Computed values

When langasite-type Ca3Ga3TaSi2O14 is calculated with r2SCAN0, the cell parameter a is 8.069 Å and the c is 4.956 Å. In experiments on Ca3Ga3TaSi2O14 (P321), a = 8.112, c = 4.986 Å (diffraction).
We ran B3LYP on cubic BaTiO3 [Pm-3m] and found that its cell parameter a is 4.018 Å. Measurements on it find a = 4.018 Å (cubic perovskite, above 120 C).
When α-KHF2 is calculated with optB88-vdW, the cell parameter a is 5.637 Å and the c is 6.712 Å. Measurements on it find a = 5.681, c = 6.824 Å (tetragonal).
We ran revTPSS on monoclinic La2O2(SO4) [C2/c] and found that its cell parameter a is 14.400 Å, its lattice parameter b is 4.286 Å, its c is 8.393 Å and its β is 107.07 deg. In experiments on it, a = 14.349, b = 4.285, c = 8.386 Å (powder, neutron and X-ray diffraction, on the paper's own axes).
When hcp Gd is calculated with rVV10, the cell parameter a is 3.611 Å and the c is 5.765 Å. Experiment gives it a = 3.631, c = 5.777 Å (hcp, 293 K).
We ran rev-vdW-DF2 on tetragonal Sr2ZnSn2OS6 [P-421m] and found that its cell parameter a is 9.681 Å and its c is 6.335 Å. When Sr2ZnSn2OS6 (P-421m) is measured, a = 9.664, c = 6.33 Å (tetragonal).
We ran RPBE on thio-LISICON Li4GeS4 and found that its cell parameter a is 14.293 Å, its lattice parameter b is 7.909 Å and its c is 6.333 Å. Measurements on it find a = 14.034, b = 7.755, c = 6.15 Å (diffraction, on the paper's own axes).
We ran rVV10 on Ni3B [Pnma] and found that its cell parameter a is 5.205 Å, its lattice parameter b is 6.668 Å and its c is 4.422 Å. Experiment gives Ni3B (Pnma) a = 5.222, b = 6.617, c = 4.392 Å (293 K, diffraction, on the paper's own axes).